crystal, space group, system, functional, remark, result, observed
Tl4C2TeS, R3m, -, PBEsol, -, ρ 8.448 g/cm^3; mean nearest-neighbour (NN) spacing 2.394 angstrom; lattice parameter along the a axis 4.007 angstrom; length of lattice vector c 84.90 angstrom; average nearest-neighbor distance around S (CN = 4) 2.687 angstrom, -
MnP-type chromium(III) phosphide(100) surface, -, thickness t = 7.9 Å, PBE, doubtful, work function φ 4.89 eV, -
Mg5Al3, Amm2, -, MEAM (force field), -, average volume per atom 20.7 Å³ per atom, -
Sc4GaN5(110) surface, C2/m, thickness t = 5.9 Å, PBE, -, VBM depth below vacuum 3.42 eV, -
In3P2As(100) surface, I-4m2, thickness t = 4.3 Å, HSE03, -, VBM depth below vacuum 5.53 eV, -
CdHg4Se5(100) surface, I-4m2, thickness t = 4.4 Å, PBE, -, calculated minimum direct band gap 1.175 eV, -
cubic perovskite MgRbF3, Pm-3m, -, PBE+D3, -, K0 65 GPa, -
Cd3ZnTe2Se2, Cmm2, -, PBEsol, -, arithmetic mean of the Voigt and Reuss shear moduli 14.90 GPa; Young's modulus (Voigt–Reuss–Hill average) 40.61 GPa; highest Γ-point phonon frequency of the simulation cell 205.8 cm^-1; enthalpy of mixing ΔH_mix from the P-43m end members Cd3ZnSe4 and Cd3ZnTe4 14.90 meV per atom; polycrystalline Poisson's ratio ν (Hill average) 0.363; polycrystalline longitudinal elastic wave velocity vl 3.493 km/s, -
Mo4S3TeSe4, Pm, -, PET-OMat-S (machine-learned potential), doubtful: it includes the strain energy of another functional's geometry, E_form -0.69 eV/atom, -
Cs3KCl2I2, I4/mmm, -, PBEsol, -, K0 12 GPa, -
Tl4In3GaSe8, P-42m, -, PBEsol, -, average volume per atom 26.7 Å³ per atom, -
Cu6In3AlGa2O12, P-31m, -, BLYP, -, average electron effective mass 0.42 m₀, -
Hg2SeTe(11-20) surface, P3m1, thickness t = 4.4 Å, HSEsol, -, electron affinity χ 3.48 eV, -
Ba2ZrTiO6, Pmm2, "substitutional indium impurity at the titanium site (In_Ti), 1 out of 4", HSE06, "doubtful: the moment doesn't fit the electron count, so bands are partly filled on this k-mesh", calculated width of the largest electronic gap close to EF 4.165 eV; calculated energy gap between occupied and unoccupied states 0.000 eV; total spin moment per cell 0.500 μ_B; max. atomic spin moment ms 0.081 μ_B, "undoped Ba2ZrTiO6 (alloy, Pm-3m): band gap = 3.3 eV (diffuse reflectance)"
CdHgS2, R3m, "substitutional gallium impurity at the mercury site (Ga_Hg), 1 out of 7", PBE, -, calculated width of the largest electronic gap close to EF 0.202 eV; calculated energy gap between occupied and unoccupied states 0.000 eV, -
ZnS, R3m, "(11-20) surface, 7.7 Å film", PET-MAD-S 1.6 (machine-learned potential), -, surface energy per unit area 0.52 J/m^2, -
NaSbSSe(11-20) surface, R3m, thickness t = 4.1 Å, PET-OMat-S (machine-learned potential), -, surface energy per unit area 0.11 J/m^2, -
Cu2STe, P4mm, "substitutional antimony impurity at the sulfur site (Sb_S), x_Sb = 6.25%", PBE+D3(BJ), -, lattice parameter along the a axis 3.684 angstrom; length of lattice vector c 5.455 angstrom; mean dopant-site bond length (CN = 4) 2.672 angstrom; volumetric strain based on volume per atom 1.048 %, -
In2PAs, R3m, "(11-20) surface, 6.4 Å film", HSE06, -, VBM depth below vacuum 5.44 eV, -
rock-salt baria(001) surface, -, thickness t = 8.2 Å, PBEsol, -, electron affinity χ 1.03 eV, BaO (Fm-3m): electron affinity = 0.57 eV
RuNiAl3(110) surface, I4mm, thickness t = 4.3 Å, PBE, -, density of electronic states g(E) within roughly 0.2 eV on either side of the Fermi level 0.552 states/eV per atom, -
CsNa2BO3, -, "(100) slab, t ≈ 9 Å, outermost O atoms replaced with Se", RPBE, -, VBM depth below vacuum 3.18 eV, -
InGa4P2Sb3, Imm2, -, PBEsol, -, enthalpy of mixing ΔH_mix from the Imm2 end members In5P2Sb3 and Ga5P2Sb3 13.83 meV per atom, -
Fe5Co, P-3m1, "substitutional copper impurity at the iron site (Cu_Fe) (site 3 of 3), -0.8% biaxial strain in the (0001) plane (cubic {111}), 20% Cu substitution", PBE, -, density of electronic states g(E) within roughly 0.4 eV on either side of the Fermi level 1.168 states/eV per atom; spin polarization near the Fermi level -18.53 %; total spin moment per cell 10.73 μ_B; max. atomic spin moment ms 2.268 μ_B, -
In4Te2SeS, Cm, "sheet, 1 layer", r2SCAN+D3(BJ), doubtful, VBM depth below vacuum 5.43 eV, -
hexagonal rhodium monoboride(10-10) surface, -, thickness t = 5.8 Å, MACE-MPA-0 (machine-learned potential), -, surface energy per unit area 2.51 J/m^2, -
Co, Fm-3m, -, LDA, -, net magnetization 1.64 μB/atom, "saturation moment per atom = 1.751 μB (fcc, extrapolated from measurements above the hcp-fcc transformation)"
Ga2TeSe, P3m1, "neutral antisite gallium on the tellurium sublattice (Ga_Te) (site 1 of 2), 32-atom supercell", PBE+D3(BJ), "doubtful: the moment doesn't fit the electron count, so bands are partly filled on this k-mesh", total spin moment per cell 0.556 μ_B; max. atomic spin moment ms 0.079 μ_B, -
SrCaTi2O6(100) surface, I-42m, thickness t = 10.8 Å, PBEsol, -, calculated minimum direct band gap 2.594 eV, -
aluminum orthoniobate(100) surface, P2_1, thickness t = 14.6 Å, HSE06, -, calculated minimum direct band gap 4.026 eV, -
CdSiBi2(110) surface, I-42d, thickness t = 6.9 Å, PBEsol, -, surface energy per unit area 0.38 J/m^2, -
tetragonal BaNi2As2, -, -, PBE, -, E_form -0.66 eV/atom, -